Sn2Co4Ru3 (space group P-3m1), lattice fixed to that of Fe3Co4Sn2 by HSE06 hybrid DFT (remark: doubtful: this method may have relaxed the cell to another structure than the given one) → DOS within ~0.2 eV of E_F 0.385 states/eV per atom, electron spin polarization in an energy window around E_F -40.73 %, maximum spin magnetic moment on a single atom 2.238 Bohr magnetons
Mg5Eu (space group P6/mmm) by DFT-LDA → DOS within ~0.2 eV of E_F 0.839 states/eV per atom, electron spin polarization in an energy window around E_F 28.40 %, maximum spin magnetic moment on a single atom 6.796 Bohr magnetons
Sn2Cu2Ca (space group C2/m) by revTPSS → DOS within ~0.2 eV of E_F 0.364 states/eV per atom
Al2Zr5B3 (space group R-3m) by r2SCAN+D3(BJ)-ATM → DOS within ~0.2 eV of E_F 0.638 states/eV per atom
Ta3TiW2C3 (space group P3m1) by BEEF-vdW → DOS within ~0.2 eV of E_F 0.500 states/eV per atom
Ta2Ti2BiSb (space group I4mm) by TPSS → DOS within ~0.2 eV of E_F 0.616 states/eV per atom
Nb5Pb (space group Cmmm), +2.4% shear strain between [001] and [100] by DFT (PBEsol) → DOS within ~0.2 eV of E_F 0.847 states/eV per atom, energy relative to the unstrained structure 2.711 meV per atom, stress in shear 1.978 GPa
Sb3AsSeS2 (space group Cm), on the lattice of Tl3AsSeS2 by r2SCAN meta-GGA → DOS within ~0.2 eV of E_F 0.163 states/eV per atom
AgInPb5 (space group P4/mmm) by DFT-LDA → DOS within ~0.2 eV of E_F 0.516 states/eV per atom
Co2B (space group P63/mmc) by DFT-LDA → DOS within ~0.2 eV of E_F 1.042 states/eV per atom, electron spin polarization in an energy window around E_F -31.05 %, maximum spin magnetic moment on a single atom 0.527 Bohr magnetons; vs experimental value: Co2B (tetragonal CuAl2-type, I4/mcm): ordered moment = 0.8 μB (for Co)
InSc2Te (space group R3m) by optB86b-vdW → DOS within ~0.2 eV of E_F 0.840 states/eV per atom, average band velocity magnitude at E_F 2.533 10⁵ m/s
SnAg2Cu3 (space group Amm2), +1.2% uniaxial deformation along [100] by r2SCAN meta-GGA → DOS within ~0.2 eV of E_F 0.289 states/eV per atom, energy relative to the unstrained structure 0.524 meV per atom, uniaxial normal stress (compression negative) 0.746 GPa
NiPt2Co2 (space group Imm2) by SCAN+rVV10 → DOS within ~0.2 eV of E_F 0.869 states/eV per atom, electron spin polarization in an energy window around E_F -64.24 %, maximum spin magnetic moment on a single atom 2.064 Bohr magnetons
Fe2Si (space group P-3m1) by DFT (PBEsol) → DOS within ~0.2 eV of E_F 0.584 states/eV per atom, electron spin polarization in an energy window around E_F 52.54 %, maximum spin magnetic moment on a single atom 2.520 Bohr magnetons
RhTa (space group P21/m) by HSE06 hybrid DFT → DOS within ~0.2 eV of E_F 0.510 states/eV per atom, average band velocity magnitude at E_F 5.733 10⁵ m/s, isotropic shear modulus μ (Hill approximation) 85.87 GPa, Hill Young's modulus E_H 231.3 GPa, polycrystalline Poisson's ratio ν (Hill average) 0.346, speed of sound (longitudinal, polycrystalline) 4.938 km/s
Mg4CuPdGe2 (space group P-6m2) by DFT-LDA → DOS within ~0.2 eV of E_F 0.363 states/eV per atom
HfTiNaTe4 (space group Cm), lattice fixed to that of NaCrHfTe4 by DFT-LDA → DOS within ~0.2 eV of E_F 0.663 states/eV per atom, electron spin polarization in an energy window around E_F 39.55 %, maximum spin magnetic moment on a single atom 0.572 Bohr magnetons
IrMnP (space group P-62m) by DFT (PBEsol) → DOS within ~0.2 eV of E_F 0.496 states/eV per atom, electron spin polarization in an energy window around E_F -64.47 %, isotropic shear modulus μ (Hill approximation) 77.89 GPa, Hill Young's modulus E_H 210.1 GPa, single-crystal elastic constant C11 364.1 GPa, single-crystal elastic constant C12 229.7 GPa
CuAuO2 (space group R-3m) by r2SCAN meta-GGA → DOS within ~0.2 eV of E_F 0.466 states/eV per atom, average band velocity magnitude at E_F 3.456 10⁵ m/s
Hf5Al (space group P-62m), on the lattice of Ti5Al by HSE06 hybrid DFT → DOS within ~0.2 eV of E_F 0.386 states/eV per atom
CoPtNi6 (space group P-6m2) by HSE06 hybrid DFT (remark: doubtful: the cell isn't fully relaxed) → DOS within ~0.2 eV of E_F 0.273 states/eV per atom, electron spin polarization in an energy window around E_F -25.92 %, maximum spin magnetic moment on a single atom 2.366 Bohr magnetons
Nb6MnMg (space group Pm-3), -0.8% uniaxial strain along [111] by HSE06 hybrid DFT (remark: doubtful) → DOS within ~0.2 eV of E_F 0.414 states/eV per atom
WMoSi3C5 (space group R3m) by vdW-DF2 → DOS within ~0.2 eV of E_F 0.319 states/eV per atom
In2Hf3 (space group R-3m), at 0.5 gigapascals by rSCAN → DOS within ~0.2 eV of E_F 0.892 states/eV per atom
Fe3Pt (space group P4/mmm) by DFT-LDA → DOS within ~0.2 eV of E_F 1.079 states/eV per atom, average band velocity magnitude at E_F 2.405 10⁵ m/s, electron spin polarization in an energy window around E_F -45.85 %, maximum spin magnetic moment on a single atom 2.697 Bohr magnetons, energy relative to the P2/m phase -29.63 meV per atom; vs experimental value: Fe3Pt (Pm-3m): ordered moment = 2.7 μB (for Fe)
Pd4Ag5 (space group Immm) by rVV10 → DOS within ~0.2 eV of E_F 0.442 states/eV per atom
cubic Laves phase Co2Sc by OFR2 → DOS within ~0.2 eV of E_F 0.906 states/eV per atom, electron spin polarization in an energy window around E_F -33.27 %, maximum spin magnetic moment on a single atom 1.092 Bohr magnetons
PbPd7Sb2 (space group Fmmm) by r2SCAN-L → DOS within ~0.2 eV of E_F 0.338 states/eV per atom
In2SnTe (space group Pmn21) by v2-sregTM → DOS within ~0.2 eV of E_F 0.072 states/eV per atom
SnAlFe (space group I4mm) by SOGGA11 → DOS within ~0.2 eV of E_F 0.218 states/eV per atom, average band velocity magnitude at E_F 5.416 10⁵ m/s, electron spin polarization in an energy window around E_F 87.31 %, maximum spin magnetic moment on a single atom 1.194 Bohr magnetons
Ni3Mn2 (space group I4/mmm) by DFT (PBEsol) (remark: not the ground state; doubtful: it relaxed to a cell whose proportions differ from the given one's by over 8%) → DOS within ~0.2 eV of E_F 1.217 states/eV per atom, electron spin polarization in an energy window around E_F 11.33 %, maximum spin magnetic moment on a single atom 3.110 Bohr magnetons
CrB (space group Cmcm), +3% [001]/[010] shear strain by r2SCAN meta-GGA → DOS within ~0.2 eV of E_F 0.604 states/eV per atom, average band velocity magnitude at E_F 3.613 10⁵ m/s, energy relative to the unstrained structure 5.569 meV per atom, stress in shear 7.212 GPa